Simulation summary

When Ru$_3$Ni$_2$ (Cmmm) is calculated with PET-OMat-S (machine-learned potential), the minimum optical phonon frequency ω$_{min}$ at the Γ point (imaginary modes negative) is 99.92 cm^-1.
We ran DFT (r2SCAN) on Ba$_2$AlNbO$_6$ (Fm$\bar{3}$m) (+2.4% [111] uniaxial strain) and found that its ε(0) is 32.6.
When TaNb$_2$Se$_6$H$_3$ (Cm) is calculated with rVV10, the minimum optical phonon frequency ω$_{min}$ at the Γ point (imaginary modes negative) is 116.6 cm^-1.
We ran PBEsol+DMFT on CrCdGaF$_6$ (P312) and found that its largest long-lived d-shell local moment in the paramagnetic state is 2.935 Bohr magnetons and its largest instantaneous d-electron local moment is 3.019 Bohr magnetons.
When SiGe$_4$C (P3m1) (at 4.5 GPa) is calculated with vdW-DF3-opt2, the V/N is 18.0 A^3/atom.
When orthorhombic Cd1 S2 Se1 Te1 Zn3 (Amm2) is calculated with GW (G0W0 from r2SCAN), the calculated VBM–CBM gap is 1.91 eV.
When MgSe$_2$ (R$\bar{3}$m) (+3.6% (0001) biaxial strain, out-of-plane dimension fixed) is calculated with DFT-PBEsol, the minimum optical phonon frequency ω$_{min}$ at the Γ point (imaginary modes negative) is 77.75 cm^-1.
When Mg$_2$Ag$_4$Si$_2$Se$_5$S$_3$ (P1) is calculated with HSEsol (remark: doubtful: it includes the strain energy of another functional's geometry), the ΔE$_{mix}$ vs. Pmn21 MgAg$_2$SiSe$_4$ and Pmn21 MgAg$_2$SiS$_4$ is 6.961 meV per atom.
We ran HISS on Ti$_5$Ir (Cmmm) and found that its V/N is 16.0 A^3/atom.
We ran MACE-MPA-0 (machine-learned potential) on Co$_2$GaGe (Fm$\bar{3}$m) ((001) in-plane biaxial strain of +4.5%) (remark: without LO-TO splitting) and found that its maximum zone-center phonon frequency (no LO-TO splitting) is 209 cm^-1.
When BeCdSn$_2$As$_4$ (I$\bar{4}$2m) is calculated with DFT-PBEsol, the V/N is 24.6 A^3/atom.
We ran hybrid DFT (HSE06) on cubic CaSiO3 perovskite (Pm-3m) and found that its calculated VBM–CBM gap is 5.82 eV.
When Sn4SSe2Te (P2/m) is calculated with PET-MAD-S 1.6 (machine-learned potential) (remark: without LO-TO splitting), the maximum zone-center phonon frequency (no LO-TO splitting) is 145 cm^-1.
When Ni$_2$Ge$_2$STe$_3$ (R3m) is calculated with DFT-PBEsol (remark: without LO-TO splitting), the maximum zone-center phonon frequency (no LO-TO splitting) is 251 cm^-1.
When Mg2Si (Fm-3m) (at 3 GPa) is calculated with DFT (r2SCAN), the a-axis length is 6.231 angstrom, the density is 2.106 g cm⁻³, the average distance from each atom to its closest neighbor is 2.698 angstrom, the shortest Si–X distance (X in the first shell) is 2.698 angstrom, the longest Si–neighbour distance in the first coordination sphere is 2.698 angstrom and the relative volume variation is -4.527 %. Experiment gives Mg2Si (cF12, Fm-3m) at ambient pressure a = 6.35 Å. Experiment gives Mg2Si (fluorite, Fm-3m) at ambient pressure a density of 1.94 g/cm³ (293 K).
We ran hybrid DFT (HSE06) on Cd$_6$ZnTe$_7$ (R3m) and found that its calculated lowest direct bandgap is 1.511 eV.
We ran DFT (r2SCAN) on HgMg3Se4 (Amm2) and found that its ε(0) is 9.4.
We ran PET-MAD-S 1.6 (machine-learned potential) on K$_4$SSe (P4/mmm) and found that its Voigt–Reuss–Hill shear modulus is 9.03 GPa, its Hill-averaged Young's modulus is 23.35 GPa, its elastic stiffness constant C$_{11}$ is 30.70 GPa, its elastic stiffness constant C$_{12}$ is 14.17 GPa, its elastic stiffness constant C$_{13}$ is 11.53 GPa and its elastic stiffness constant C$_{33}$ is 33.50 GPa.
When Co2MnNiB2 (Fmm2) (+0.75% shear strain between [001] and [100]) is calculated with hybrid DFT (HSE06), the near-Fermi-level density of states (DOS, window half-width ≈ 0.2 eV) is 0.141 states/eV per atom, the spin polarisation of the electronic states near the Fermi level is 63.71 %, the largest single-site spin moment (m$_{max}$) is 3.631 Bohr magnetons, the strain energy E$_s$ is 0.218 meV per atom and the shear component of the stress tensor is 1.021 GPa.
We ran revPBE0 on NaScMnCl6 (P312) and found that its V/N is 26.7 A^3/atom.
When SnSi3 (R-3m) is calculated with hybrid DFT (HSE06), the calculated VBM–CBM gap is 0.70 eV.
We ran DFT (r2SCAN) on Pb$_5$SeTe$_4$ (R3m) (remark: without LO-TO splitting) and found that its maximum zone-center phonon frequency (no LO-TO splitting) is 154 cm^-1.
When CaBeSe$_2$ (I$\bar{4}$2d) is calculated with DFT (LDA), the CBM effective mass is 1.02 m_0.
When In$_2$Ga$_3$N$_5$ (Imm2) is calculated with hybrid DFT (HSE06), the calculated VBM–CBM gap is 1.56 eV. Experimentally, In2Ga3N5 (alloy, P63mc) has a band gap of 2.05 eV (film, optical transmission).